Computed values

Task: estimate the PET-MAD-S 1.6 (machine-learned potential) result for GaAl3N4 (space group R-3m).
Answer: cell volume per atom 9 Å³ per atom

Task: estimate the DFT (PBEsol) result for TiVC₂ (space group No. 123).
Answer: ρ_0λ averaged over transport directions 9.276 10⁻¹⁶ Ω m², resistivity–mean free path product in the basal plane 10.05 10⁻¹⁶ Ω m², product of resistivity and electron mean free path along the c direction 8.036 10⁻¹⁶ Ω m², VRH Poisson's ratio 0.205, aggregate compressional wave velocity V_P 10.32 km s⁻¹ and transverse sound velocity v_t of the polycrystalline aggregate 6.287 km s⁻¹

Task: estimate the DFT (PBEsol) result for zinc-blende GaSb (space group F-43m).
Answer: length of lattice vector a 6.113 Å, density 5.567 g/cm3, mean nearest-neighbour distance 2.647 Å and average bond length from Ga to its 4 closest atoms 2.647 Å
In experiments on GaSb (F-43m), a = 6.096 Å (zincblende, 298 K) and the density is 5610 kg/m³ (zincblende, 298 K).

Q: What does MACE-MPA-0 (machine-learned potential) give for Zn3Ga2 (space group R-3m)?
A: The C11 is 76.76 GPa, the C12 is 53.29 GPa, the C13 is 46.34 GPa, the C33 is 59.15 GPa and the C44 is 4.04 GPa.

Task: estimate the PET-OMAD-S (machine-learned potential) result for KTaO3 (space group Pm-3m) (-3.6% biaxial strain in the (001) plane, other dimensions held).
Answer: strain energy 58.67 meV per atom and avg. in-plane stress (+ = tension) -22.93 GPa

Task: estimate the DFT (PBEsol) result for LiAlSi (space group P4/nmm).
Answer: density 1.968 g/cm3, mean nearest-neighbour distance 2.579 Å, length of lattice vector a 3.976 Å, cell parameter along the c axis 6.619 Å and mean bond length between the Li site and its 13 nearest neighbours 3.094 Å

Q: What does PET-OMat-S (machine-learned potential) give for rock-salt SrSe (space group No. 225) (-3.6% biaxial strain in the (001) plane, other dimensions held)?
A: The strain energy is 30.67 meV per atom and the avg. in-plane stress (+ = tension) is -4.906 GPa.

Q: What does HSE06@PBE give for hexagonal K₃Sb?
A: The calculated direct gap E_g,dir is 1.006 eV.
As measured, it has a band gap of 1.1 eV (α).

Task: estimate the PET-OMat-S (machine-learned potential) result for HfTiC (space group R3m).
Answer: C44 39.50 GPa, VRH Poisson's ratio 0.296, aggregate compressional wave velocity V_P 4.968 km s⁻¹, transverse sound velocity v_t of the polycrystalline aggregate 2.675 km s⁻¹ and θ_D from the mean sound velocity 361.7 K

Q: What does DFT (PBEsol) give for C11b Ti₂Pd (+1.5% biaxial strain in the (001) plane, other dimensions held)?
A: The mean nearest-neighbour distance is 2.736 Å, the shortest Pd nearest-neighbour distance is 2.736 Å and the longest Pd–X distance (X = first-shell neighbor) is 2.736 Å.

Q: What does DFT (PBEsol) give for wurtzite InP (space group No. 186)?
A: The density is 4.770 g/cm3, the mean nearest-neighbour distance is 2.543 Å, the length of lattice vector a is 4.149 Å, the cell parameter along the c axis is 6.810 Å and the mean bond length between the In site and its 4 nearest neighbours is 2.545 Å.
Experiment gives InP (P63mc) a = 4.142, c = 6.801 Å (nanostructure, X-ray diffraction). Experiment gives InP (cubic -43m, F-43m) a density of 4787 kg/m³.

Q: What does PBE0@PBE give for AlBP₂ (space group No. 160)?
A: The calculated E_gap is 1.8 eV.

Task: estimate the DFT (PBEsol) result for CdAu3 (space group Pm-3m).
Answer: cell volume per atom 17 Å³ per atom
When CdAu3 (P4/mmm) is measured, the volume is 17.46 Å³/atom (diffraction).

Task: estimate the PW91 result for W₃Ag (space group No. 221).
Answer: density of states within about 0.2 eV of the Fermi energy 0.541 states/eV per atom and Fermi velocity averaged over the Fermi surface 6.433 10⁵ m/s

Q: What does DFT (PBEsol) give for YTl (space group No. 221) (on the lattice of MgTl)?
A: The mean nearest-neighbour distance is 3.133 Å and the mean bond length between the Y site and its 8 nearest neighbours is 3.133 Å.

Q: What does HSE03 give for CsLaS₂ (space group No. 166)?
A: The calculated direct gap E_g,dir is 3.279 eV.